First-principles data

crystal & symmetry & case & method & remark & result & experiment \\
\hline
C18H12N4 & P-1 & +3% biaxial strain in the (001) plane & PET-OMat-S+D3(BJ) (machine-learned potential) & - & volume 10.9 Å³ per atom & unstrained C18H12N4 (P-1): volume 11.19 Å³/atom (295 K, diffraction) \\
FeCo2Al3 & I4/mmm & ordered I4/mmm structure with 56% unlike-atom pairs & DFT (PBEsol) & - & density 6.237 g/cm³; mean distance to the nearest neighbour 2.442 Å; lattice constant a 3.996 Å; lattice constant c 16.98 Å & - \\
CoAl2 & Fm-3m & - & HSE06 hybrid DFT & - & computed band gap 0.00 eV & - \\
Cs2MnBr4 (cesium tetrabromomanganate(II)) & I4/mmm & - & HISS & not the ground state & hole mass (harmonic mean over directions) 0.541 m_e; shear modulus (Hill average) 7.36 GPa; Young's modulus (Hill average) 19.22 GPa; elastic constant C11 31.43 GPa; elastic constant C12 8.03 GPa; elastic constant C13 9.91 GPa & - \\